Calculated properties

When AlBN₂ (P3m1) is calculated with PBEsol (remark: without LO-TO splitting), the ω_max(Γ) is 1019 cm⁻¹.

When an ultrathin sheet of lead selenide (isotropic in-plane strain of +2%) is calculated with PBEsol (remark: without LO-TO splitting), the ω_max(Γ) is 179 cm⁻¹.

We ran PBE on ordered AlP₀.₅As₀.₅ (P4̄m2) ([100]–[001] shear strain: +1.5%) (remark: without LO-TO splitting) and found that its ω_max(Γ) is 404 cm⁻¹.

We ran PET-OMat-S (machine-learned potential) on NbRu₃Al₂ (P3̄m1) (remark: without LO-TO splitting) and found that its ω_max(Γ) is 307 cm⁻¹.

When Mo2S2SeTe (P3m1) (+3% biaxial strain in the (0001) plane) is calculated with PET-MAD-S 1.6+D3(BJ) (machine-learned potential) (remark: without LO-TO splitting), the ω_max(Γ) is 404 cm⁻¹.

When InGa3Al2N6 (P-4m2) (-1.5% biaxial strain in the (001) plane) is calculated with PBE (remark: without LO-TO splitting), the ω_max(Γ) is 772 cm⁻¹.

When CsHg₄As₃ (P4/mmm) is calculated with r²SCAN (remark: without LO-TO splitting), the ω_max(Γ) is 131 cm⁻¹.

When NaAgTaNbO₆ (R3) is calculated with MACE-MPA-0 (machine-learned potential) (remark: without LO-TO splitting), the ω_max(Γ) is 746 cm⁻¹.

We ran PET-OMat-S (machine-learned potential) on ZrSi₄C₅ (P3m1) (remark: without LO-TO splitting) and found that its ω_max(Γ) is 868 cm⁻¹.

We ran PBE on chalcopyrite CuGaSe2 (I-42d) (remark: without LO-TO splitting) and found that its ω_max(Γ) is 230 cm⁻¹. In the lab, it shows a highest zone-centre phonon of 257 cm⁻¹ (polarised infrared reflectivity).

When rock-salt aluminum nitride is calculated with PET-MAD-S 1.6+D3(BJ) (machine-learned potential) (remark: without LO-TO splitting), the ω_max(Γ) is 466 cm⁻¹. Experimentally, AlN (F-43m) has a highest zone-centre phonon of 646 cm⁻¹ (film, infrared spectroscopic ellipsometry).

We ran PET-OMAD-S (machine-learned potential) on aluminum tantalate (Cmmm) ([100]–[001] shear strain: +5.4%) (remark: without LO-TO splitting) and found that its ω_max(Γ) is 834 cm⁻¹.